Simulation summary

Rh3Ni3Ru2Al8 (P4/mmm) by WC (remark: doubtful: it includes the strain energy of another functional's geometry) → energy of formation -0.83 eV per atom
MnPt4Zn (P4/mmm) by DFT (LDA) (remark: not the ground state; doubtful: it includes the strain energy of another functional's geometry) → energy of formation -0.27 eV per atom
CaNi2Sb2 (I4/mmm) by r2SCAN-L (remark: doubtful: it includes the strain energy of another functional's geometry) → energy of formation -0.48 eV per atom
orthorhombic PdGe by DFT-PBEsol → energy of formation -0.51 eV per atom
Sb3Al2P3As2 (R3m) by DFT (r2SCAN) → energy of formation -0.07 eV per atom
Ag8SF6 (R-3) by PET-MAD-S 1.6+D3(BJ) (machine-learned potential) → energy of formation -0.97 eV per atom
V3Al (P63/mmc) by RPA@r2SCAN → energy of formation -0.09 eV per atom
RuPt4Zn (P4/mmm) by rev-vdW-DF2 (remark: doubtful: it includes the strain energy of another functional's geometry) → energy of formation -0.18 eV per atom
2H-TaS2 by rVV10 → energy of formation -1.15 eV per atom [experiment: formation enthalpy -354 kJ/mol (powder, Kubaschewski's thermochemical tables)]
CdSe (P63/mmc), started as NiAs type by SCAN+rVV10 → energy of formation -0.55 eV per atom [experiment: CdSe (α, P63mc): formation enthalpy -143.1 kJ/mol (298 K)]
Hf3Zr3RhSb2 (P-62m) by DFT (r2SCAN) → energy of formation -0.73 eV per atom
MgAgP (P4/nmm) by hybrid DFT (HSE06) → energy of formation -0.33 eV per atom
RuPtRhAl (F-43m) by MACE-MPA-0 (machine-learned potential) → energy of formation -0.27 eV per atom
CsKCdPb (Ama2) by hybrid DFT (HSE06) → energy of formation -0.20 eV per atom
PbSnZnSe3 (I4mm) by DFT (r2SCAN) → energy of formation -0.49 eV per atom
Zr2Zn3Al3 (Pmmm) by DFT (r2SCAN) → energy of formation -0.49 eV per atom